First-principles data

At the DFT (r2SCAN) level, CsScF4 (space group #123) shows a net magnetic moment μ of 0.00 μB per atom.
At the r2SCAN+U level, Fe$_{3}$O$_{2}$F$_{5}$ (space group P$\bar{1}$) shows a formation enthalpy of -2.30 eV per atom.
When LiBO2 (P21/c) is measured, the optical gap is 7.56 eV (vacuum-UV transmission cutoff). At the DFT (PBEsol) level, gamma-lithium metaborate (compare: mixture) shows a band gap calculated with the PBEsol functional of 7.16 eV.
According to DFT (r2SCAN), potassium tetrafluoropalladate(II) (space group C2/m) has an average volume per atom of 17.1 Å³/atom.
At the DFT (r2SCAN) level, Au$_{2}$Cu$_{2}$Mg$_{4}$Gd (space group I4/mmm) shows an average volume per atom of 18.3 Å³/atom.
According to r2SCAN+rVV10, SnRhTa (space group P6$_{3}$/mmc) has a formation enthalpy of -0.32 eV per atom.
According to DFT (r2SCAN), Y2PtSn (space group Amm2) (no spin) has a formation enthalpy of -1.06 eV per atom.
According to DFT (r2SCAN), TiNaKO$_{3}$ (space group C2/c) has an average volume per atom of 14.2 Å³/atom.